First-principles data

- YZrTaO6 (P42nm): r2SCAN+rVV10 formation energy per atom -3.59 eV/atom
- LaRuBN (P4/nmm): MACE-MPA-0 (machine-learned potential) lowest zone-center optical phonon frequency (negative if imaginary) 70.94 cm^-1
- NbRuAs (F$\bar{4}$3m): rSCAN mean atomic volume 17.4 Å3/atom
- MgScZr$_{2}$ (P4mm): MS0 formation energy per atom -0.01 eV/atom
- MgTiZr2C (P4/mmm): DFT-PBEsol incompressibility 130 GPa
- NbCo$_{5}$ (Cmmm): DFT-r2SCAN average DOS within approximately ±0.4 eV of the Fermi level 0.767 states/eV per atom, spin polarization near E$_{F}$ -48.77 %, maximum phonon frequency at Γ (simulation cell) 285.4 cm^-1, maximum local spin moment 1.761 μ_B
- wolframite-type InVO$_{4}$ (P2/c): DFT-HSE06 mean atomic volume 10.9 Å3/atom [observed: InVO4 (Cmcm): volume = 13.53 Å³/atom (diffraction)]
- CdZn3SeTe3 (Amm2): DFT-r2SCAN mean atomic volume 28.7 Å3/atom
- ordered Hf$_{0.5}$Zr$_{1.5}$GeN (P3m1): mBEEF computed energy band gap 0.00 eV
- ordered W$_{0.5}$Mo$_{0.5}$O$_{3}$ (R3m), under 8 GPa pressure: DFT-HSE06 volume strain ε$_{V}$ -4.801 %
- half-Heusler MgPtSn: MS1 mean atomic volume 20.6 Å3/atom
- Cd$_{2}$Ag$_{3}$ (Immm): DFT-HSE06 formation energy per atom -0.08 eV/atom
- Mg2BrI3 (Pm): HSE06+D3 computed minimum direct energy gap 4.561 eV
- VMo$_{2}$SiC$_{4}$ (P3m1): SevenNet-l3i5 (machine-learned potential) (remark: doubtful: it relaxed to a cell whose proportions differ from the given one's by over 8%) lowest zone-center optical phonon frequency (negative if imaginary) 34.98 cm^-1
- HgAl$_{4}$Sb$_{4}$S (R3m): DFT-r2SCAN (remark: without LO-TO splitting) top zone-centre optical mode 446 cm^-1
- YAgSeTe (R$\bar{3}$m): DFT-r2SCAN harmonic average of the effective mass of holes over crystal directions 0.775 m_0
- TiO$_{2}$-II (Pbcn), +1.2% axial strain in the [010] direction: DFT-r2SCAN lowest zone-center optical phonon frequency (negative if imaginary) 146.1 cm^-1, ⟨ε$_{∞}$⟩ 6.657, n$_{∞}$ (orientational average) 2.580 [observed: unstrained TiO2 (orthorhombic): refractive index = 2.586 (293 K); unstrained TiO2 (rutile, P42/mnm): electronic permittivity = 7.33 (low temperature)]
- anti-CdI2-type Ti$_{2}$O (P$\bar{3}$m1): DFT-PBEsol average DOS within approximately ±0.4 eV of the Fermi level 0.428 states/eV per atom
- TiRuAl$_{2}$ (P$\bar{6}$m2): DFT-HSE06 average DOS within approximately ±0.2 eV of the Fermi level 0.357 states/eV per atom, Fermi-surface average of v$_{F}$ 5.024 10⁵ m/s
- Zr$_{2}$ZnAl$_{3}$ (R$\bar{3}$m): DFT-r2SCAN mean atomic volume 17.3 Å3/atom
- In$_{2}$GaP$_{2}$As (I$\bar{4}$m2), biaxially strained by -1.5% in the (001) plane: DFT-r2SCAN ε$_{zz}$ (z normal to the (001) plane) 1.473 %
- MoP$_{4}$ (C2/c): WC (remark: doubtful: it includes the strain energy of another functional's geometry) formation energy per atom -0.42 eV/atom
- ordered Sr$_{1.5}$Ca$_{0.5}$Ga (P4/mmm): DFT-HSE06 formation energy per atom -0.23 eV/atom
- Ti3ZrC2As2 (P3m1): DFT-r2SCAN resistivity ρ at 300 K 59.5 μΩ·cm
- TiMo$_{5}$ (Cmmm): DFT-HSE06 formation energy per atom -0.11 eV/atom
- ordered In$_{0.5}$Al$_{0.5}$BP$_{2}$ (Pmm2), under 10 GPa pressure: AK13 computed energy band gap 0.96 eV
- Ti$_{3}$In (Pm$\bar{3}$m): vdW-DF3-opt1 computed energy band gap 0.00 eV
- NaPSSe2 (Immm): DFT-r2SCAN formation energy per atom -0.52 eV/atom
- Cd$_{2}$Be$_{3}$S$_{2}$Te$_{3}$ (R3m): DFT-HSE06 computed energy band gap 0.98 eV
- CaZnGeSe$_{4}$ (I$\bar{4}$): r2SCAN+D3(BJ)-ATM (remark: doubtful: it includes the strain energy of another functional's geometry) formation energy per atom -0.95 eV/atom
- Ti2HfSn (Cmcm): AM05 average DOS within approximately ±0.2 eV of the Fermi level 0.739 states/eV per atom
- monoclinic AlNbO$_{4}$: PET-OMAD-S (machine-learned potential) isotropic shear modulus μ (Hill approximation) 76.78 GPa, Hill-averaged Young's modulus 201.5 GPa, isotropic Poisson ratio (VRH) 0.312, polycrystalline longitudinal sound velocity 8.064 km s⁻¹, transverse acoustic velocity v$_{T}$ in polycrystalline form 4.215 km s⁻¹, Debye temperature (elastic) 617.0 K